WC gives NbZr₂O₆ (space group P3̄m1, no. 164) (+1.2% biaxial strain parallel to (0001)) a strain-induced change in total energy of 2.661 meV atom⁻¹ and a mean in-plane stress σ∥ (positive = tensile) of 3.191 GPa.
PET-OMat-S (machine-learned potential) predicts that HgZnSTe (space group R3m) has a GH of 16.97 GPa, a polycrystalline Young's modulus (Hill) of 45.06 GPa, an elastic stiffness constant C11 of 65.07 GPa, an elastic stiffness constant C12 of 28.88 GPa, an elastic stiffness constant C13 of 29.76 GPa and an elastic stiffness constant C33 of 88.60 GPa.
DFT (PBE) gives LaBiAl₂O₆ (space group P4/mmm, no. 123) a calculated Eg^dir of 3.414 eV.
LAK predicts that HgZn4S3Se2 (space group R3m) has a directionally averaged hole effective mass (harmonic mean) of 0.507 m0.
PBE+U gives Sr5Mn2BiO10 (space group I4/mmm) a cell length a of 5.452 Å and a cell length c of 17.71 Å.
PET-OMat-S (machine-learned potential) predicts that MoRuSi (space group F4̄3m, no. 216) has a polycrystalline longitudinal elastic wave velocity vl of 6.477 km/s, a vt (polycrystal) of 3.198 km/s and a Debye temperature from elastic wave velocities of 421.5 K.
MACE-MPA-0 (machine-learned potential) predicts that monoclinic HfO₂ has a bulk modulus K of 206 GPa. Experiment gives HfO2 (P21/c) a bulk modulus of 195 GPa (X-ray diffraction under pressure).
DFT (r2SCAN) predicts that ordered AlP₀.₅As₀.₅ (space group P3m1, no. 156) (-4.5% biaxial strain parallel to (112̄0)) has a directionally averaged hole effective mass (harmonic mean) of 0.419 m0, a strain-induced change in total energy of 46.24 meV atom⁻¹ and a mean in-plane stress σ∥ (positive = tensile) of -7.439 GPa.
DFT (PBE) gives Rb₂PbSnBr₆ (space group P4/mmm, no. 123) a cell length a of 5.920 Å, a cell length c of 11.85 Å, a theoretical density of 3.904 g/cm³ and an avg. NN distance rNN of 3.186 Å.
PBE+U gives Mo4Mn2InO17 (space group P-3m1) a magnetization M of 0.36 μ_B/atom.
PW91 gives Zr₂TiN₃ (space group P2₁/m, no. 11) a calculated Eg of 0.00 eV.
DFT (PBEsol) gives Co₃RuSi₈ (space group Cmmm, no. 65) a theoretical density of 5.322 g/cm³, an avg. NN distance rNN of 2.305 Å, a cell length a of 7.577 Å, a lattice constant b of 10.94 Å, a cell length c of 3.782 Å and an average Ru-site bond length (8 nearest neighbors) of 2.416 Å.
WC predicts that tetrataenite (NiFe) (P4/mmm before relaxation) has a calculated Eg of 0.00 eV.
PBE+D3(BJ) gives SnPtS₄ (space group C2/m, no. 12) a bulk modulus K of 42 GPa.
DFT-LDA predicts that GaAlNSb (space group P3m1) has a volume per atom of 18.2 Å3/atom.
DFT (PBE) predicts that HfZr₂TiO₈ (space group C222, no. 21) (remark: doubtful: it includes the strain energy of another functional's geometry) has a formation energy of -3.37 eV/atom.